Calculated properties

Within r²SCAN, Ga2Ni3Sc (space group P6_3/mmc) (-2% uniaxial strain along [0001]) is found to have a density of electronic states g(E) within roughly 0.4 eV on either side of the Fermi level of 0.463 states/eV per atom, a strain energy Es of 2.768 meV per atom and a uniaxial tensile stress (negative in compression) of -3.485 GPa.
Cd6TeSe5 (space group P1) was studied in WC, where its density of electronic states g(E) within roughly 0.4 eV on either side of the Fermi level equals 0.075 states/eV per atom.
Hg2SnSTe2 (space group C2/m) was studied in LDA, where its density of electronic states g(E) within roughly 0.4 eV on either side of the Fermi level equals 0.323 states/eV per atom.
ordered Ta0.5Nb0.5Co2 (space group P-3m1) was studied in HSE06, where its density of electronic states g(E) within roughly 0.4 eV on either side of the Fermi level equals 0.431 states/eV per atom, its DOS spin polarization near EF equals 9.12 % and its maximum spin magnetic moment on a single atom equals 2.203 Bohr magnetons.
Pt7Ni4 (space group P-1) (-1% biaxial strain in the (010) plane) was studied in PBEsol, where its density of electronic states g(E) within roughly 0.4 eV on either side of the Fermi level equals 1.492 states/eV per atom, its DOS spin polarization near EF equals -30.59 %, its maximum spin magnetic moment on a single atom equals 0.689 Bohr magnetons, its strain energy Es equals 3.111 meV per atom and its ⟨σ∥⟩ (tension positive) equals -3.580 GPa.
La6BiSe8 (space group Fm-3m) was studied in WC, where its density of electronic states g(E) within roughly 0.4 eV on either side of the Fermi level equals 0.542 states/eV per atom.
Within r2SCAN+SOC, BiLa4S7 (space group P-4m2) (at 2 GPa) is found to have a density of electronic states g(E) within roughly 0.4 eV on either side of the Fermi level of 0.217 states/eV per atom.
Within PBEsol, In2Al6As7Bi (space group P3m1) is found to have a density of electronic states g(E) within roughly 0.4 eV on either side of the Fermi level of 0.158 states/eV per atom.
Within BEEF-vdW, Cu2Ni3Co3 (space group Pmn2_1) (+2.25% shear strain between [010] and [100]) is found to have a density of electronic states g(E) within roughly 0.4 eV on either side of the Fermi level of 1.109 states/eV per atom, a DOS spin polarization near EF of -68.71 % and a maximum spin magnetic moment on a single atom of 1.673 Bohr magnetons.
r-Al2Ti (-0.75% biaxial strain in the (001) plane) was studied in LAK, where its density of electronic states g(E) within roughly 0.4 eV on either side of the Fermi level equals 0.399 states/eV per atom.
Within PBEsol, Pt4Cr (space group P-1) (-1.2% biaxial strain in the (100) plane) is found to have a density of electronic states g(E) within roughly 0.4 eV on either side of the Fermi level of 1.189 states/eV per atom, a maximum spin magnetic moment on a single atom of 2.129 Bohr magnetons, a strain energy Es of 5.072 meV per atom and a ⟨σ∥⟩ (tension positive) of -4.692 GPa.
Hg3Ti9CN2 (space group P-3m1) (on the lattice of Ti9Zn3CN2) was studied in PBEsol, where its density of electronic states g(E) within roughly 0.4 eV on either side of the Fermi level equals 0.781 states/eV per atom.
MoWCoNi2Si4 (space group C2) (at 12 GPa) was studied in BEEF-vdW, where its density of electronic states g(E) within roughly 0.4 eV on either side of the Fermi level equals 0.510 states/eV per atom.
Within PBEsol, Ti3YN4 (space group P6_3/mmc) (on the lattice of YHf3N4) is found to have a density of electronic states g(E) within roughly 0.4 eV on either side of the Fermi level of 0.459 states/eV per atom, a VRH shear modulus G of 104.4 GPa, an isotropic Young's modulus in the Voigt–Reuss–Hill (VRH) scheme of 244.8 GPa, a second-order elastic constant C11 of 267.3 GPa, a second-order elastic constant C12 of 61.63 GPa and a second-order elastic constant C13 of 39.96 GPa.
Within PBEsol, Cu2ZnTiS2Se2 (space group Aem2) is found to have a density of electronic states g(E) within roughly 0.4 eV on either side of the Fermi level of 0.465 states/eV per atom and a total-energy difference E − E(ordered Fmm2) of 63.01 meV per atom.
W3Ti5C2N2 (space group C2) was studied in PBEsol, where its density of electronic states g(E) within roughly 0.4 eV on either side of the Fermi level equals 0.618 states/eV per atom.
Within r2SCAN+rVV10, SnIn2Se4 (space group R3m) (R3m order with 30% unlike pairs) is found to have a density of electronic states g(E) within roughly 0.4 eV on either side of the Fermi level of 0.159 states/eV per atom and a total energy minus that of the R-3m configuration in which 40% of pairs are unlike of -0.102 meV per atom.
uranium diantimonide (space group Pnma) was studied in HSE12s, where its density of electronic states g(E) within roughly 0.4 eV on either side of the Fermi level equals 0.260 states/eV per atom, its DOS spin polarization near EF equals 39.19 % and its maximum spin magnetic moment on a single atom equals 2.024 Bohr magnetons. When USb2 (P4/nmm) is measured, the ordered moment is 1.9 μB (single crystal, for U, elastic neutron scattering).
L12 ScGa3 (space group Pm-3m) was studied in PBEsol, where its density of electronic states g(E) within roughly 0.4 eV on either side of the Fermi level equals 0.382 states/eV per atom and its highest zone-center phonon frequency of the computed cell equals 263.3 cm-1.
Hf2Ti2Hg2AlGa (space group Pmm2) was studied in HSE06, where its density of electronic states g(E) within roughly 0.4 eV on either side of the Fermi level equals 0.617 states/eV per atom.
C12H16Cl2AuN4O2 (space group P-1) (at 4 GPa) was studied in rVV10 (remark: doubtful: the average over energy may be far from the value at the Fermi level itself, and can even change the other way), where its density of electronic states g(E) within roughly 0.4 eV on either side of the Fermi level equals 0.072 states/eV per atom.
CuGeSiP3 (space group Cm) (Cm order with 57% unlike pairs) was studied in SOGGA11, where its density of electronic states g(E) within roughly 0.4 eV on either side of the Fermi level equals 0.237 states/eV per atom.
Within AM05, Pd4SrO8 (space group R-3m) (-1.5% biaxial strain in the (0001) plane) (remark: doubtful: the average over energy may be far from the value at the Fermi level itself, and can even change the other way) is found to have a density of electronic states g(E) within roughly 0.4 eV on either side of the Fermi level of 0.829 states/eV per atom.
PtTa2SiGe (space group I4/m) was studied in r²SCAN, where its density of electronic states g(E) within roughly 0.4 eV on either side of the Fermi level equals 0.480 states/eV per atom.
Within PBEsol, ordered La4PtSeTe0.5S1.5 (space group C2/m) is found to have a density of electronic states g(E) within roughly 0.4 eV on either side of the Fermi level of 0.657 states/eV per atom.
VW2AlC2 (space group P63/mmc) was studied in PBEsol, where its density of electronic states g(E) within roughly 0.4 eV on either side of the Fermi level equals 0.677 states/eV per atom.
Within HSE06+D3(BJ), elemental phosphorus (space group Pa-3) (at 1.5 GPa) (remark: doubtful) is found to have a density of electronic states g(E) within roughly 0.4 eV on either side of the Fermi level of 0.241 states/eV per atom.
Ta4CrFe3 (space group I4/mmm) was studied in r²SCAN, where its density of electronic states g(E) within roughly 0.4 eV on either side of the Fermi level equals 0.660 states/eV per atom, its DOS spin polarization near EF equals 48.34 % and its maximum spin magnetic moment on a single atom equals 1.448 Bohr magnetons.
Ag2CaSe4 (space group I4_1/a) (at 1 GPa) was studied in r²SCAN, where its density of electronic states g(E) within roughly 0.4 eV on either side of the Fermi level equals 0.288 states/eV per atom.
In6N3PAs2 (space group P3m1) (P3m1 order with 17% unlike pairs) was studied in PBEsol, where its density of electronic states g(E) within roughly 0.4 eV on either side of the Fermi level equals 0.132 states/eV per atom and its total energy minus that of the P3m1 configuration in which 33% of pairs are unlike equals -10.75 meV per atom.
Within LDA, ordered VS0.8Se1.2 (space group P3m1) (-2.4% uniaxial strain along [1-100]) is found to have a density of electronic states g(E) within roughly 0.4 eV on either side of the Fermi level of 0.650 states/eV per atom.
Co2CuFeLa4Ge8 (space group Cm) (-1.5% biaxial strain in the (001) plane) was studied in PBEsol, where its density of electronic states g(E) within roughly 0.4 eV on either side of the Fermi level equals 0.567 states/eV per atom, its strain energy Es equals 4.277 meV per atom and its ⟨σ∥⟩ (tension positive) equals -2.513 GPa.